Simulation summary

| Crystal | Symmetry | Case | Theory | Atomic volume [A^3/atom] | measured |
|---|---|---|---|---|---|
| SnGe | P3̄m1, trigonal | P = 2 GPa | HSE06 | 28.0 | - |
| PbSe2 | I4/mcm | +0.75% biaxial strain in the (001) plane | PET-MAD-S 1.6 (machine-learned potential) | 27.6 | - |
| In5P4As | Imm2 | - | r2SCAN | 26.3 | - |
| MgTe | Cmc21 | - | r2SCAN | 33.8 | MgTe (P63mc): volume 33.00 Å³/atom (diffraction) |
| In5GaP5Bi | Pmm2 | - | r2SCAN | 26.6 | - |
| SiSn | P6̄m2, hexagonal | P = 1.5 GPa | r2SCAN+D3(BJ) | 26.2 | - |
| Cs₂PtI₂Br₂ | Pmm2, orthorhombic | - | SevenNet-0 (machine-learned potential) | 48.5 | - |
| Nb2NiAl8 | P4/mmm | - | HSEsol | 15.2 | - |
| MnCoRuSn | Pmmm, orthorhombic | - | MACE-MPA-0 (machine-learned potential) | 14.5 | - |
| CdV2Te4 | C2/m | - | HSE12 | 26.5 | - |
| AlSbO₃ | R3m, rhombohedral | - | PET-OMat-S (machine-learned potential) | 11.7 | - |
| Pb₄F₄I₃Br | I4mm, tetragonal | - | LDA | 23.2 | - |
| Ba₂ZnCdSn₂ | C2/m, monoclinic | - | MACE-MPA-0 (machine-learned potential) | 33.6 | - |
| Sc₅Nb₂O₁₂ | C2/m, monoclinic | (100) plane strained biaxially by -1% | r2SCAN+D3(BJ) | 11.3 | - |
| RhSn₂ | Fm3̄m, cubic | - | PET-MAD-S 1.6 (machine-learned potential) | 21.1 | RhSn2 (I4/mcm): volume 19.25 Å³/atom (diffraction) |
| MgHg2Se2Te | Imm2 | - | LDA | 29.4 | - |